* monoclinic CoGeNiSi [P2₁/m]: SevenNet-l3i5 (machine-learned potential) average volume per atom 12.8 Å3/atom
* trigonal C₂SiTi [P3m1]: DFT (PBE) average volume per atom 11.8 Å3/atom
* HfTiSi2Ge2 [P2]: r2SCAN meta-GGA average volume per atom 15.9 Å3/atom
* monoclinic Be₂Br₃I [Cm]: r2SCAN+D3(BJ) average volume per atom 29.0 Å3/atom
* rhombohedral dimolybdenum nitride (Mo₂N) [R3̄m]: DFT-LDA average volume per atom 11.5 Å3/atom; vs measured: Mo2N (I41/amd): volume 11.76 Å³/atom (diffraction)
* orthorhombic Au₃In [Pmmn]: DFT (PBEsol) average volume per atom 17.9 Å3/atom; vs measured: volume 17.98 Å³/atom (diffraction)
* monoclinic AsGaIn₂P₂ [Cm]: DFT (PBEsol) average volume per atom 24.4 Å3/atom
* monoclinic GePb₂Si₈Sn [Cm]: DFT (PBE) average volume per atom 25.3 Å3/atom